Simulation summary

When fcc In is calculated with LAK, the volume is 28.9 Å³ per atom. In experiments on In (I4/mmm), the volume is 25.49 Å³/atom (diffraction).
We ran PBE on VTaC2 (P-6, #174) (at 20 GPa) (remark: doubtful: the average over energy may be far from the value at the Fermi level itself, and can even change the other way) and found that its density of states within about 0.4 eV of the Fermi level is 0.429 states/eV per atom.
When CdHg2Te3 (P3m1, #156) is calculated with PBEsol, the lowest optical phonon at the zone centre (negative if imaginary) is 19.19 cm⁻¹.
We ran PET-OMAD-S (machine-learned potential) on ordered In0.125Al0.875 (P4/mmm, #123) and found that its formation energy is 0.07 eV per atom.
We ran PBE on Ti4PtSi3 (Pm, #6) (+1.5% uniaxial strain along [001]) and found that its lattice constant a is 5.072 Å, its lattice constant b is 3.667 Å, its lattice constant c is 6.787 Å, its density is 6.195 g/cm³, its mean distance to the nearest neighbour is 2.507 Å and its shortest distance from Pt to its first shell of neighbours is 2.430 Å.
When Na2CoTi3O8 (R3) is calculated with r2SCAN, the magnetic moment is 0.00 μB per atom.
We ran GW (G0W0@PBE) on AlBN2 (P-4m2, #115) (+2% biaxial strain in the (110) plane) and found that its theoretical band gap is 4.36 eV.
When ordered In0.125Ga0.75Al0.125N (Cm, #8) is calculated with PBEsol, the lattice constant a is 21.69 Å, the lattice constant b is 3.211 Å, the lattice constant c is 5.574 Å, the density is 5.949 g/cm³, the mean distance to the nearest neighbour is 1.942 Å and the β of the conventional cell is 104.9 °.
We ran PET-MAD-S 1.6+D3(BJ) (machine-learned potential) on ScInAlN3 (Cm, #8) (Cm order with 29% unlike pairs) and found that its volume is 13.1 Å³ per atom.
We ran r2SCAN on B20 MnSi (P213) (+1.6% uniaxial strain along [111], other dimensions held) (remark: doubtful: the run may have ended in a false, metastable or unconverged electronic or spin state) and found that its magnetic moment is 0.97 μB per atom. When unstrained MnSi (P213) is measured, the saturation moment per atom is 0.2 μB (below Curie temperature).
When Tl2CdSe2O6 (R-3m, #166) is calculated with revPBE, the theoretical band gap is 3.17 eV.
We ran r2SCAN on Y3Au4 (R-3) (on the lattice of Y3Pd4) and found that its density of states within about 0.4 eV of the Fermi level is 0.543 states/eV per atom.
When GeSSe (P3m1, #156) is calculated with PET-MAD-S 1.6+D3(BJ) (machine-learned potential), the bulk modulus is 40 GPa.
When ordered W0.5Mo0.5O3 (P4mm, #99) is calculated with r2SCAN, the volume is 14.1 Å³ per atom.
When FePd3 (P4/mmm, #123) is calculated with revPBE (remark: not the ground state), the magnetic moment is 0.97 μB per atom. Measurements on FePd3 (phase not stated) find a saturation moment per atom of 1.09 μB (atomically ordered, extrapolated to 0 K and infinite field, magnetic induction).
When PtRu3 (R-3m) (-4.5% uniaxial strain along [1-100]) is calculated with rSCAN, the density of states within about 0.2 eV of the Fermi level is 1.003 states/eV per atom and the mean Fermi velocity is 5.218 10⁵ m/s.
When TaWS2Se2 (P3m1) is calculated with PBE+D3(BJ), the formation energy is -0.86 eV per atom.
We ran PBEsol on NbMnSi (P-62m, #189) (-3% biaxial strain in the (0001) plane) and found that its magnetic moment is 0.29 μB per atom.
We ran PBE on Nd2CuO4-type La2PdO4 and found that its volume is 15.0 Å³ per atom. Measurements on La2PdO4 (I4/mmm) find a volume of 14.82 Å³/atom (diffraction).
When MoO3 (Cmcm) (+2.4% uniaxial strain along [001]) is calculated with vdW-DF-cx, the theoretical band gap is 0.00 eV. When unstrained MoO3 (orthorhombic layered, Pnma) is measured, the band gap is 3.0 eV.
When LaYO3 (C2/m, #12) (-2% biaxial strain in the (001) plane) is calculated with PBEsol, the theoretical smallest direct gap is 4.069 eV.
When Ga2AlP3 (P3m1) (+2% uniaxial strain along [0001]) is calculated with GFN1-xTB (tight binding), the energy relative to the unstrained cell is 3.230 meV/atom and the uniaxial stress, positive in tension is 2.350 GPa.
We ran PBEsol on AgGaSTe (Fmmm) (at 1 GPa) and found that its volume is 20.7 Å³ per atom.
When PbZn2SSe2 (P-3m1, #164) is calculated with PET-OMAD-S (machine-learned potential), the formation energy is -0.45 eV per atom.